Calculated properties

## As3 Mg2 Ni10 P1 [C2], (010) biaxial strain, ε = +1.5%
SCAN+rVV10 results
density of states within about 0.4 eV of the Fermi level: 0.591 states/eV per atom

## ordered WS0.75Se1.25 [Pm], (001) biaxial strain, ε = -1.6%
r2SCAN+D3(BJ) results
longest distance from Se to its first shell of neighbours: 2.521 Å
strain normal to the (001) plane: 0.670 %

## Mg3HgAu2 [P4/mmm]
r2SCAN results
volume: 18 Å³/atom

## Ag5 Ge1 [R32]
PBEsol results
elastic constant C33: 171.4 GPa
elastic constant C44: 26.30 GPa
Poisson's ratio (Hill average): 0.394
longitudinal speed of sound in a polycrystal: 3.818 km/s
transverse speed of sound in a polycrystal: 1.596 km/s
elastic Debye temperature: 210.3 K

## S3 Se4 Te1 Zn8 [P4/mmm]
HSE06 results
calculated band gap: 0.0 eV

## Hg2 Mg1 Se6 Zn3 [Cm]
LDA results
remark: doubtful: the gap is so narrow that the bands may be inverted
hole mass (harmonic mean over directions): 0.092 m_e

## La1 Nb1 O4 [I41/amd]
SCAN results
energy of formation: -3.4 eV/atom

## Fe5 Ni2 Rh1 [I4/mmm]
MACE-MPA-0 (machine-learned potential) results
volume: 12 Å³/atom

## Ni2Fe [P2/m], +1.8% shear strain between [010] and [001]
PBEsol results
density of states within about 0.2 eV of the Fermi level: 0.925 states/eV per atom
spin polarisation near the Fermi level: -63.08 %
largest spin moment on one atom: 2.593 μB
energy relative to the unstrained cell: 0.835 meV/atom
shear stress: 1.389 GPa

## Al1 Cu2 Se4 Tl1 [C2]
r2SCAN results
density: 5.933 g/cm³
mean distance to the nearest neighbour: 2.451 Å

## N1 Pt1 Ti2 V1 [P4/mmm]
PET-OMAD-S (machine-learned potential) results
bulk modulus: 212 GPa

## beta-MnB
LDA (VWN) results
calculated band gap: 0.0 eV
measured: band gap 0 eV (a metal, no gap)

## As2 Hf1 Pb2 Zr3 [P3m1]
r2SCAN results
bulk modulus: 105 GPa

## Cl10 H6 Pb4 Si4 [P-1]
PET-OMat-S+D3(BJ) (machine-learned potential) results
shear modulus (Hill average): 4.54 GPa
Young's modulus (Hill average): 11.27 GPa
Poisson's ratio (Hill average): 0.242

## CH3N3O2Se [P-1], 2 GPa
PET-OMat-S+D3(BJ) (machine-learned potential) results
lowest optical phonon at the zone centre (negative if imaginary): 60.99 cm⁻¹

## Li2 O3 Si1 [Cmc21], under uniaxial strain of +3.6% in the [010] direction, other dimensions fixed
GLLB-SC results
calculated band gap: 8.8 eV

## Cr1 Pt2 [Immm], constrained to the NbPt2 lattice
r2SCAN+rVV10 results
density of states within about 0.2 eV of the Fermi level: 1.241 states/eV per atom
mean Fermi velocity: 3.542 10⁵ m/s
spin polarisation near the Fermi level: 61.55 %
largest spin moment on one atom: 3.283 μB

## F6 Pd1 Ru1 [P-3]
r2SCAN results
remark: doubtful: it includes the strain energy of another functional's geometry
energy of formation: -1.7 eV/atom

## Ag12 Bi1 In3 [Im-3m], under uniaxial strain of -3.6% in the [001] direction
PBEsol results
volume: 18 Å³/atom

## Sn3 Te5 Zn2 [R-3m], 2 GPa
MS-PBEl results
density of states within about 0.2 eV of the Fermi level: 0.194 states/eV per atom

## As3 Na2 Pb4 Rb2 Sb1 [Cm], (001) biaxial strain, ε = +2%
TPSS results
calculated band gap: 0.3 eV

## La3Cu3Sb4 [I-43d], +1.5% biaxial strain in the (110) plane
PBEsol results
median energy of the optical transitions: 2.041 eV
energy relative to the unstrained cell: 5.268 meV/atom
mean in-plane stress, positive in tension: 2.438 GPa

## S1 Sn1 Te1 [Cm]
rVV10 results
density of states within about 0.4 eV of the Fermi level: 0.320 states/eV per atom

## Pt2 Si3 [P63/mmc], 8 GPa
r2SCAN results
lattice constant a: 3.852 Å
lattice constant c: 11.89 Å
density: 10.31 g/cm³
mean distance to the nearest neighbour: 2.431 Å
shortest distance from Pt to its first shell of neighbours: 2.390 Å
longest distance from Pt to its first shell of neighbours: 2.675 Å
measured: Pt2 Si3 (P63/mmc): a = 3.841, c = 11.924 Å (film, X-ray diffraction)

## B2 Co3 Zn2 [Cmmm], constrained to the Co3Al2B2 lattice
HSE06 results
remark: doubtful: the cell isn't fully relaxed
calculated band gap: 0.0 eV

## Ga2 Mg1 N4 Sn1 [Pmm2]
PET-MAD-S 1.6 (machine-learned potential) results
energy of formation: -0.4 eV/atom

## Pt2 Ti1 W1 [Cmmm]
SevenNet-l3i5 (machine-learned potential) results
energy of formation: -0.6 eV/atom

## ordered Mg0.4Cd0.6S [I-4m2]
r2SCAN results
calculated band gap: 2.3 eV

## Be6 Cd1 Hg1 Se8 [F-43m]
r2SCAN results
energy of formation: -0.7 eV/atom

## C2 Pd5 Pt1 [C2]
HSE03 results
density of states within about 0.2 eV of the Fermi level: 0.324 states/eV per atom

## LaInS2 [R-3m], at 1 GPa
AM05 results
mean electron mass: 1.15 m_e

## Ga3 Ir1 Ni12 [P4/mmm]
PBEsol results
volume: 11 Å³/atom